Calculations on trigonal ScIn₃Ga₂N₆ in P3m1, no. 156 with HSE yield a calculated band gap E_g of 1.77 eV. Calculations on MgWS4 in P2/c (-4.5% biaxial strain in the (100) plane) with HSE yield a calculated smallest direct gap of 0.629 eV, a strain energy of 31.17 meV atom⁻¹ and an average in-plane stress (σ_xx + σ_yy)/2 (tensile > 0) of -5.522 GPa. Calculations on monoclinic B₄N₃P in Pm, no. 6 with HSE yield a calculated smallest direct gap of 2.631 eV. Calculations on cubic Pt₄AlGa₃Ge₄ in P4̄3m, no. 215 (-1% strain applied along the [001] axis) with GGA-PBEsol yield a min. optical phonon freq. at Γ (imag. as negative) of 81.11 cm-1. With evGW0@r2SCAN, we obtain for β-Ga₂O₃ in C2/m, no. 12 (+1% strain applied along the [010] axis) a calculated band gap E_g of 4.67 eV. In experiments on Ga2O3 (C2/m), the optical gap is 4.92 eV (the energy of the lowest exciton, at an unstated temperature, by spectroscopic ellipsometry, on a single crystal). With HSE, we obtain for A15 V₃Ir in Pm3̄n, no. 223 (under biaxial strain of +1.2% in the (111) plane) a mean density of states in a window of roughly ±0.2 eV centred on E_F of 0.346 states/eV per atom, a strain energy of 5.437 meV atom⁻¹ and an average in-plane stress (σ_xx + σ_yy)/2 (tensile > 0) of 5.393 GPa. With GGA-PBEsol, we obtain for Li2NbPO6 in R-3 a hole conductivity effective mass (directional harmonic mean) of 1.993 m_e, a Voigt–Reuss–Hill shear modulus of 137.7 GPa, a Young's modulus E in the Hill approximation of 329.8 GPa, an elastic modulus C11 of 359.9 GPa and an elastic modulus C12 of 62.13 GPa. Calculations on D022 VPd3 in I4/mmm (+1.5% shear strain between [100] and [001]) with r²SCAN (remark: without LO-TO splitting) yield a highest optical phonon frequency at Γ of 214 cm-1. Calculations on Na2LiInBr6 in R3 with vdW-DF-cx (remark: doubtful: it includes the strain energy of another functional's geometry) yield a heat of formation of -1.49 eV per atom. Calculations on rhombohedral AgCNS in R3m, no. 160 (+1.5% [11̄00] uniaxial strain, lateral dimensions fixed) with r²SCAN yield a ⟨d_NN⟩ of 1.547 Å, a minimum first-shell distance around S of 1.657 Å and a largest S–ligand distance in the first coordination shell of 1.657 Å. With HSE, we obtain for hexagonal NaBeAs in P6₃/mmc, no. 194 a calculated band gap E_g of 1.95 eV. With MS1, we obtain for Cd4SnSe5 in I4/mmm (-2% uniaxial strain along [110]) a mean density of states in a window of roughly ±0.2 eV centred on E_F of 0.155 states/eV per atom.